rVV10 gives Sn3Se4 (space group R-3m) a calculated E_gap of 0.00 eV.
GGA-PBEsol predicts that the (010) facet of tantalum tin oxide (Ta2SnO6) (space group C2/m) (5.8 Å thick film) has a calculated E_gap of 2.65 eV.
HSE predicts that the (010) surface of BaAgBiS3 (space group P21/m) (8.2 Å film) has a calculated E_gap of 2.43 eV.
HSE12s gives the (010) surface of Sc6Te3SeS2 (space group C2/m) (11.6 Å film) a calculated E_gap of 0.00 eV.
BEEF-vdW predicts that the (11-20) surface of Tl2MnSnCl6 (space group R-3) (14.8 Å film) (remark: not the ground state) has a calculated E_gap of 1.83 eV.
LAK predicts that Hf2TiSi2 (space group C2/m) has a calculated E_gap of 0.00 eV.
HSEsol predicts that the (11-20) surface of VB3 (space group R-3m) (5.8 Å film) has a calculated E_gap of 0.00 eV.
HISS predicts that the (11-20) facet of cadmium zinc selenide (Cd2ZnSe3) (space group P3m1) (4.2 Å thick film) has a calculated E_gap of 3.27 eV. In experiments on bulk Cd2ZnSe3 (alloy, P63mc), the band gap is 1.99 eV (295 K, photoluminescence).